Within PET-OMat-S (machine-learned potential), WPd3 (space group I4/mmm) is found to have a volume of 15 Å³/atom.
Within HSE06, Ga2Ru3W (space group P4/mmm, no. 123) is found to have a volume of 14 Å³/atom.
Pb4S3Te (space group Cmmm, no. 65) was studied in HSE06, where its volume equals 29 Å³/atom.
Ag2Li2S4Ti (space group C222, no. 21) was studied in HSE12s+SOC, where its volume equals 26 Å³/atom.
Within PET-OMat-S+D3(BJ) (machine-learned potential), MoS6W2 (space group Cm, no. 8) (ε_biax = +2.4% in the (001) plane) is found to have a volume of 18 Å³/atom.
Within PBEsol, In2Mg3 (space group P-3m1, no. 164) is found to have a volume of 25 Å³/atom.
Al5As2InN4 (space group R3, no. 146) (ε_biax = +2.4% in the (0001) plane) was studied in PET-OMAD-S (machine-learned potential), where its volume equals 16 Å³/atom.
Within PBEsol+U, hexagonal SeZn (uniaxial strain ε = -0.5% along [11-20]) is found to have a volume of 22 Å³/atom. In experiments on unstrained SeZn (P63mc), the volume is 22.39 Å³/atom (diffraction).
Within HSE06, YZn3Sb3 (space group P63/mmc) is found to have a volume of 27 Å³/atom.
Within LDA, Cs3In2RbTe4Tl2 (space group Pm, no. 6) is found to have a volume of 41 Å³/atom.
Within LDA, PdPt (space group Pmmn, no. 59) is found to have a volume of 14 Å³/atom.
Within LDA, AuCoCuSn (space group P3m1, no. 156) (under 15 GPa pressure) is found to have a volume of 15 Å³/atom.